In experiments on SiP (Cmc21), the formation enthalpy is -62 kJ/mol (298 K, relative to white phosphorus).
Task: estimate the rVV10 result for orthorhombic SiP (Cmc21).
Answer: formation energy -0.14 eV per atom

Q: What does r2SCAN give for Heusler GaMnRu$_2$ (Fm$\bar{3}$m)?
A: The crystal cohesive energy is 4.99 eV per atom.

In experiments on SnBaO3 (Pm-3m), the volume is 13.87 Å³/atom (diffraction).
Q: What does B3LYP give for cubic SnBaO$_3$ (Pm$\bar{3}$m)?
A: The mean atomic volume is 14.5 Å3/atom.

Q: What does r2SCAN give for GaYBa$_2$Te$_5$ (Cmc2$_1$)?
A: The crystal cohesive energy is 4.04 eV per atom.

Experiment gives NaH3Se2O6 (P21/c) an optical gap of 4.95 eV (α, single crystal, 293 K, optical absorption edge).
Task: estimate the evGW0 result for NaH$_3$Se$_2$O$_6$ (P2$_1$/c) (structure relaxed at the r²SCAN level).
Answer: calculated energy gap 7.69 eV

Q: What does revPBE give for γ-Ni$_{31}$Si$_{12}$?
A: The elastic modulus C$_{33}$ is 279 GPa, the elastic modulus C$_{44}$ is 58.1 GPa and the elastic modulus C$_{66}$ is 66.0 GPa.

In the lab, Fe12SrO19 (P63/mmc) shows a volume of 10.39 Å³/atom (diffraction).
Q: What does r²SCAN+U give for magnetoplumbite-type Fe$_{12}$SrO$_{19}$?
A: The mean atomic volume is 10.9 Å3/atom.

Experiment gives ZnAs2 (P21/c) a formation enthalpy of -7.6 kcal/mol (298 K).
Q: What does r²SCANh give for monoclinic ZnAs$_2$?
A: The formation energy is -0.24 eV per atom.

Q: What does PBEsol give for NiCeC$_2$ (Amm2)?
A: The formation energy is -0.25 eV per atom.

Q: What does rVV10 give for Ba2GdInSe5 (Cmc21)?
A: The local spin moment on Gd is 6.88 Bohr magnetons.

When Sn3Hf5 (P63/mcm) is measured, the volume is 21.79 Å³/atom (diffraction).
Task: estimate the HSE06+D3 result for Sn$_3$Hf$_5$ (P6$_3$/mcm).
Answer: mean atomic volume 20.9 Å3/atom

In the lab, ZrSe2 (P-3m1) shows a = 3.8 Å (CdI2 type).
Q: What does vdW-DF-cx give for 1T-ZrSe$_2$?
A: The unit cell dimension a is 3.738 angstrom and the unit-cell parameter c is 6.092 angstrom.

As measured, OsAs2 (Pnnm) has a = 5.412, b = 6.19, c = 3.013 Å (on the paper's own axes).
Q: What does revTPSS give for omeiite (OsAs2) (Pnnm)?
A: The unit cell dimension a is 5.426 angstrom, the lattice parameter b is 6.198 angstrom and the unit-cell parameter c is 2.996 angstrom.

Task: estimate the RPBE result for B4C (Cm).
Answer: optical permittivity ε$_{opt}$ 7.05

Experiment gives WO2 (P21/c) a formation enthalpy of -570 kJ/mol (298 K).
Task: estimate the r2SCAN result for monoclinic WO2 (P21/c).
Answer: formation energy -2.10 eV per atom

Q: What does revTPSS give for L12 Cu$_3$Pd (Pm$\bar{3}$m)?
A: The formation energy is -0.09 eV per atom.

Task: estimate the rVV10 result for CsCl-type CuY.
Answer: mean atomic volume 21.2 Å3/atom

Measurements on CoO (Fm-3m) find a volume of 9.65 Å³/atom (diffraction).
Q: What does rev-vdW-DF2 give for rock-salt CoO?
A: The mean atomic volume is 9.0 Å3/atom.

In experiments on LuNi2B2C (I4/mmm), the Debye temperature is 409 K (single crystal, 77 K, from elastic constants, from ultrasonic single-crystal elastic constants).
Task: estimate the PBE+D3 result for LuNi2B2C (I4/mmm).
Answer: longitudinal velocity of sound 5.93 km/s, shear-wave speed 3.00 km/s and T$_D$ 453 K

Q: What does PBE0 give for C15 Zn$_2$Hf (Fd$\bar{3}$m)?
A: The local spin moment on Hf is 0.57 Bohr magnetons.

Task: estimate the r²SCAN+rVV10, corrected for spin-orbit coupling result for full-Heusler SnTiPd$_2$.
Answer: formation energy -0.63 eV per atom

Task: estimate the optB86b-vdW result for MnGeP$_2$ chalcopyrite.
Answer: calculated direct band gap 0.52 eV

When In4Te3 (Pnnm) is measured, the formation enthalpy is -235.5 kJ/mol (powder, 298.15 K, bomb calorimetry of the reaction with Te to InTe).
Q: What does rev-vdW-DF2 give for In$_4$Te$_3$ (Pnnm)?
A: The formation energy is -0.27 eV per atom.

Task: estimate the BLYP result for zircon-type HoPO$_4$.
Answer: highest zone-centre mode frequency (LO/TO splitting included) 1117 cm^-1

In the lab, B2CuO4 (I-42d) shows a refractive index of 1.75 (at 589 nm) and a size of the birefringence of 0.0031 (at 800 nm, 293 K, static birefringence at the 1.55 eV probe energy).
Task: estimate the RPBE result for santarosaite (B$_{2}$CuO$_{4}$) (remark: of the electrons alone, at long wavelengths).
Answer: index of refraction (n) 2.24 and birefringence 0.175

Q: What does revPBE give for rhombohedral perovskite AlPrO$_3$ (remark: of the electrons alone, at long wavelengths)?
A: The index of refraction (n) is 2.15 and the birefringence is 0.0279.

When CdGeAs2 (I-42d) is measured, the band gap is 0.57 eV.
Task: estimate the PBE0 result for chalcopyrite CdGeAs$_2$ (using the r2SCAN-rVV10 relaxed structure).
Answer: calculated direct band gap 1.07 eV

Experiment gives Rh3Ce (Pm-3m) a volume of 16.28 Å³/atom (diffraction).
Q: What does HSEsol give for Rh$_3$Ce (Pm$\bar{3}$m)?
A: The mean atomic volume is 15.7 Å3/atom.

Q: What does optB86b-vdW give for orthorhombic YFeO3 (Pnma) (remark: in its own antiferromagnetic order)?
A: The net magnetization is 0.00 μB/atom.

In experiments on GaAgSe2 (I-42d), the electronic permittivity is 6.8 (298 K).
Task: estimate the HSEsol result for chalcopyrite GaAgSe$_2$ (I$\bar{4}$2d).
Answer: optical permittivity ε$_{opt}$ 7.14

Task: estimate the HISS result for monazite-type SrSeO$_4$ (structure relaxed at the r²SCAN level).
Answer: calculated direct band gap 7.10 eV

Measurements on Pt3Sc (Pm-3m) find a formation enthalpy of -380 kJ/mol.
Q: What does B3LYP give for L12 Pt$_3$Sc?
A: The formation energy is -1.21 eV per atom.